{"compound": "2H-SiC", "system": "+2.4% shear strain between [11-20] and [1-100]", "method": "GLLB-SC", "calculated smallest direct gap [eV]": 5.374, "measured": "unstrained SiC (3C, F-43m): smallest direct gap 6.0 eV (298 K)"}
{"compound": "NaLi2S9", "space_group": "#44", "method": "PBEsol", "density of states within about 0.4 eV of the Fermi level [states/eV per atom]": 0.223, "shear modulus (Hill average) [GPa]": 12.53, "Young's modulus (Hill average) [GPa]": 32.02, "Poisson's ratio (Hill average)": 0.278, "longitudinal speed of sound in a polycrystal [km/s]": 4.229, "transverse speed of sound in a polycrystal [km/s]": 2.345}
{"compound": "HfAuAg", "space_group": "#107", "method": "PET-OMat-S (machine-learned potential)", "bulk modulus [GPa]": 135}
{"compound": "IrPt3Rh4", "space_group": "#166", "method": "MACE-MPA-0 (machine-learned potential)", "bulk modulus [GPa]": 281}
{"compound": "LiNbO3-type ZnSnO3", "system": "+1.5% uniaxial strain along [0001]", "method": "r2SCAN", "remark": "without LO-TO splitting", "top optical phonon [cm⁻¹]": 694}
{"compound": "VTe2", "space_group": "#160", "method": "r2SCAN+D3(BJ)", "net moment [μB per atom]": 0.34}
{"compound": "PdNiAuIn", "space_group": "Pmmm", "system": "-3% biaxial strain in the (001) plane, other dimensions held", "method": "HSE06", "lowest optical phonon at the zone centre (negative if imaginary) [cm⁻¹]": 102.1}
{"compound": "Ba2AgP", "space_group": "R-3m", "method": "r2SCAN", "mean electron mass [electron masses]": 0.34}
{"compound": "Sr2SnO2SeS", "space_group": "#8", "system": "-1% biaxial strain in the (100) plane", "method": "PBEsol", "energy relative to the unstrained cell [meV/atom]": 1.506, "mean in-plane stress, positive in tension [GPa]": -1.206}
{"compound": "B3 ZnO", "method": "SCAN", "volume [Å³ per atom]": 11.7, "measured": "ZnO (P63mc): volume 11.90 Å³/atom (293 K, diffraction)"}
{"compound": "SrZn2AlSi", "space_group": "Imm2", "system": "on the lattice of CaZn2AlSi", "method": "r2SCAN", "electron-phonon coupling constant λ": 0.234, "electrons' mean free path at 300 K [nm]": 18.51}
{"compound": "TiMoC", "space_group": "#157", "method": "PET-OMat-S (machine-learned potential)", "remark": "without LO-TO splitting", "top optical phonon [cm⁻¹]": 667}